WC predicts that the titanium selenide TiSe2 in Pbcn (in the PbSe2 lattice) has a computed minimum direct band gap of 0.569 eV. As measured, TiSe2 (P-3c1) has a band gap of 0.09 eV (film, 3 layers, 10 K, ARPES).
EV93 gives AsH4Br in P4/nmm a hole effective mass mh* harmonically averaged over directions of 1.597 m_e.
PET-MAD-S 1.6 (machine-learned potential) predicts that CuNa2SbS4 in I-42m has an arithmetic mean of the Voigt and Reuss shear moduli of 7.96 GPa, an aggregate Young's modulus Y (VRH) of 22.35 GPa, an elastic stiffness constant C11 of 46.56 GPa, an elastic stiffness constant C12 of 35.79 GPa, an elastic stiffness constant C13 of 29.86 GPa and an elastic stiffness constant C33 of 64.48 GPa.
BEEF-vdW gives intermetallic Ti3Co5 in Cmmm ([001] axis strained by +1%, remaining dimensions unchanged) an average DOS within approximately ±0.2 eV of the Fermi level of 0.619 states/eV per atom, a degree of spin polarisation around EF of -18.55 % and a maximum atom-resolved spin moment of 0.645 Bohr magnetons.
PBEsol gives intermetallic TiFeIr6 in P-6m2 (remark: not the ground state) an elastic stiffness constant C13 of 185.0 GPa, an elastic stiffness constant C33 of 595.8 GPa, an elastic stiffness constant C44 of 131.4 GPa, a maximum atom-resolved spin moment of 2.060 Bohr magnetons, a Poisson's ratio from the Hill-averaged bulk and shear moduli of 0.275 and a longitudinal wave speed cL in a polycrystal of 5.296 km/s.
MACE-MPA-0 (machine-learned potential) gives SnPb3Se2Te2 in Cmmm a bulk modulus B of 39 GPa.
LC-ωPBE predicts that HgSnSeTe in P63mc has a computed band-gap energy of 4.00 eV.
LDA gives intermetallic MnFe2PtNi2 in C2/m an average DOS within approximately ±0.2 eV of the Fermi level of 1.233 states/eV per atom, a degree of spin polarisation around EF of 23.54 % and a maximum atom-resolved spin moment of 2.722 Bohr magnetons.
PBEsol+D3(BJ) predicts that the silver indium aluminum selenide AgIn4AlSe8 in P-42m has an electron effective mass of 0.11 m_e.
LDA predicts that the molybdenum tantalum sulfide MoTaS4 in P-6m2 (ε_[0001] = -1%, uniaxial) has a volume per atom of 17.3 Å3/atom.
r2SCAN+rVV10 gives C5FeO5 in C2/c (+2.4% (100) biaxial strain, out-of-plane dimension fixed) an electron effective mass of 3.96 m_e.
PET-MAD-S 1.6 (machine-learned potential) predicts that the lead cadmium tin sulfide Pb2CdSnS4 in R3m (remark: without LO-TO splitting) has a highest optical phonon frequency at Γ of 248 cm-1.